Crystal & Space group & Functional & Remark & Magnetic moment per atom [μB per atom] & lab value \\
\hline
CoGa3 & P42/mnm & r2SCAN+D4 & - & 0.0 & - \\
B1 CeS & - & PBE+D3 & - & 0.0 & - \\
La4Cu6MnS10 & P-1 & PBE0 & in its own antiferromagnetic order & 0.0 & - \\
ilmenite NiTiO3 & R-3 & BLYP & in its own antiferromagnetic order & 0.0 & saturation moment per atom = 0.446 μB (in a saturating field, 1.5 K, pulsed-field magnetisation) \\
ilmenite-type MnTiO3 & - & HSEsol & in its own antiferromagnetic order & 0.0 & - \\
tetragonal GdC2 & - & rVV10 & in its own antiferromagnetic order & 0.0 & - \\
Heusler Ni2TiGa & Fm-3m & r2SCAN+D3 & - & 0.0 & - \\
type-a KCuF3 & - & r2SCAN-L & in its own antiferromagnetic order & 0.0 & - \\
CeIn3 & Pm-3m & r2SCAN+D3 & in its own antiferromagnetic order & 0.0 & - \\
AlV4S8 & F-43m & rev-vdW-DF2 & - & 0.1 & - \\
rock-salt EuSe & Fm-3m & rev-vdW-DF2 & - & 3.5 & saturation moment per atom = 3.5 μB \\
B2 RuAl & Pm-3m & r2SCAN+rVV10 & - & 0.0 & - \\
PbFeO(BO3) & Pnma & r2SCAN+D4 & in its own antiferromagnetic order & 0.0 & - \\
EuAuSb & P63/mmc & r2SCAN+rVV10 & - & 2.3 & saturation moment per atom = 2.273 μB (single crystal, in a saturating field, in the basal plane, Isothermal magnetization at 2 K) \\
TiAu2 & I4/mmm & HSE06+D3 & in its own antiferromagnetic order & 0.0 & - \\
NaVSi2O6 & C2/c & r2SCAN+U & in its own antiferromagnetic order & 0.0 & - \\
spinel MnFe2O4 & Fd-3m & vdW-DF-cx & - & 0.7 & saturation moment per atom = 0.714 μB (spinel, 0 K) \\
beta-pyrochlore RbOs2O6 & - & hybrid DFT (HSE06) & - & 0.0 & - \\
hexagonal Mn3Ge & P63/mmc & PBE+D3 & in its own antiferromagnetic order & 0.0 & Mn3Ge (D0_22, I4/mmm): saturation moment per atom = 0.23 μB (298 K, composition Mn3.4Ge) \\
BaV6O11 & P63/mmc & vdW-DF3-opt2 & - & 0.1 & - \\
Rb2CuCl4 & Cmce & optB88-vdW & - & 0.1 & - \\
A15 Cr3Ir & - & DFT (r2SCAN) & in its own antiferromagnetic order & 0.0 & - \\
β-FeSO4 & - & BLYP & in its own antiferromagnetic order & 0.0 & - \\
T′-phase Nd2CuO4 & - & revPBE+D3 & in its own antiferromagnetic order; 4f moments left out & 0.0 & - \\